First-principles data

When Sc2Pd3Al3 in P-4m2 (+0.75% biaxial strain in the (001) plane) is calculated with r2SCAN, the theoretical band-gap energy is 0.00 eV. When AlSbSe2Te in R3m is calculated with HSE03, the theoretical band-gap energy is 0.40 eV. When ordered Hg0.25Cd0.75S0.5Se0.5 in P3m1 (biaxial ε_∥ = +2%, (0001) plane) is calculated with LDA (remark: doubtful: the gap is so narrow that the bands may be crossed or inverted), the theoretical band-gap energy is 0.05 eV. When Al5Mo3 in P4/mmm ([110]–[001] shear strain: +3%) is calculated with PBEsol, the theoretical band-gap energy is 0.00 eV. When wurtzite GaN in P6_3mc is calculated with PW91, the theoretical band-gap energy is 1.95 eV. In the lab, GaN (P63mc) shows a band gap of 3.34 eV. We ran HSE06 on ilmenite NaSbO3 in R-3 and found that its theoretical band-gap energy is 4.50 eV. Measurements on NaSbO3 (R-3) find a band gap of 3.6 eV (ilmenite). We ran PBEsol+D3(BJ) on F2HIn in P4/mmm (biaxial ε_∥ = -2.4%, (001) plane) and found that its theoretical band-gap energy is 1.08 eV. When WMoS3Se in Cm (+4.5% shear strain between [001] and [010]) is calculated with PBE0@PBE, the theoretical band-gap energy is 2.11 eV. We ran HSE06@PBE on a sheet of MoO3 and found that its theoretical band-gap energy is 3.24 eV. We ran r²SCAN+D3(BJ)-ATM on MoNbS4 in P-6m2 and found that its theoretical band-gap energy is 0.00 eV. When Hf5CN4 in C2/m (-1.5% uniaxial strain along [010]) is calculated with PBE, the theoretical band-gap energy is 0.00 eV. We ran PBE0@PBE on Li8HfO6 in R-3 and found that its theoretical band-gap energy is 8.08 eV. When Bi-IV in Cmce (biaxial ε_∥ = -1.5%, (100) plane) is calculated with PBEsol, the theoretical band-gap energy is 0.00 eV. Experiment gives Bi (phase not stated) a band gap of 0.8 eV (monolayer, planar honeycomb bonded to SiC(0001), topologically nontrivial gap). When HgS in P6_3mc is calculated with HSE06, the theoretical band-gap energy is 0.40 eV. In the lab, HgS (trigonal) shows a band gap of 2.0 eV (approximate value). When AlAs3Ga2 in Cm (fixed Ga2AlP3 cell) is calculated with HSE06@PBE, the theoretical band-gap energy is 1.83 eV. When GeSi2N4 in Pm (+3.38% shear strain between [001] and [010]) is calculated with PBEsol, the theoretical band-gap energy is 3.61 eV. We ran r²SCAN+D3(BJ) on ZnTe in F-43m (+1% biaxial strain in the (001) plane) and found that its theoretical band-gap energy is 1.79 eV. Measurements on unstrained ZnTe (F-43m) find a band gap of 2.2 eV (approximate). When T1-phase NaNbO3 (-4.5% (001) biaxial strain, out-of-plane dimension fixed) is calculated with HSE06@PBE, the theoretical band-gap energy is 3.75 eV. In experiments on unstrained NaNbO3 (Pbcm), the band gap is 3.78 eV (295 K, spectroscopic ellipsometry). We ran PBE0@PBE on In2PSbSr in P6_3mc (under uniaxial strain of +1% in the [0001] direction) (remark: doubtful: the step to a band edge, which was taken from another method's bands, may not hold here) and found that its theoretical band-gap energy is 0.50 eV. We ran HSE06@PBE on ordered Ga1.5Al0.5O3 in Cm (biaxial ε_∥ = -2.4%, (100) plane) and found that its theoretical band-gap energy is 4.40 eV. In experiments on Ga1.5Al0.5O3 (alloy, monoclinic beta, C2/m), the band gap is 5.15 eV (film, XPS energy loss onset). We ran HSE06 on ordered Hf0.25Zr0.75O2 in Immm (fixed HfTi3O8 cell) and found that its theoretical band-gap energy is 5.56 eV. When rutile O2Sn (+2% (001) biaxial strain, out-of-plane dimension fixed) is calculated with HSE06@PBE, the theoretical band-gap energy is 2.33 eV. Measurements on unstrained O2Sn (P42/mnm) find a band gap of 3.6 eV (bulk). We ran r2SCAN on C2HfTa in P-6m2 and found that its theoretical band-gap energy is 0.00 eV. We ran HSE06@PBE on MoN2 in P63/mmc and found that its theoretical band-gap energy is 1.80 eV.